rhombohedral barium bismuthate (R3̄)
functional: DFT-r2SCAN
volume: 17 Å^3/atom
measured: volume = 16.58 Å³/atom (diffraction)

tetragonal B1 Cu2 Ga1 Se4 (I4̄)
functional: DFT-r2SCAN
volume: 19 Å^3/atom

monoclinic Ba4 O16 Sn11 Sr1 (Pm)
functional: r2SCANh
volume: 20 Å^3/atom

orthorhombic Er1 Sn1 Zr2 (Cmcm)
functional: DFT-r2SCAN
volume: 25 Å^3/atom

orthorhombic Al5 Rh3 (Cmmm)
functional: DFT-r2SCAN
volume: 14 Å^3/atom

tetragonal Bi2 Ni1 O6 (P4₂/mnm)
functional: r2SCAN+U+rVV10
volume: 12 Å^3/atom

KCu15Al16Se24S8 (P1)
functional: B3LYP
volume: 22 Å^3/atom

ZnInGaO4 (R3m)
functional: r2SCAN+rVV10
volume: 12 Å^3/atom

Mn2Te3O8 (C2/c)
functional: DFT-HSE06
volume: 16 Å^3/atom
measured: volume = 15.67 Å³/atom (diffraction)

hexagonal Ca1 Ga2 Ni3 (P6/mmm)
functional: r2SCAN+rVV10
volume: 15 Å^3/atom

La3PtGe3 (Imm2)
functional: DFT-r2SCAN
volume: 26 Å^3/atom

Ca7SnTa12O38 (R3)
functional: r2SCANh
volume: 14 Å^3/atom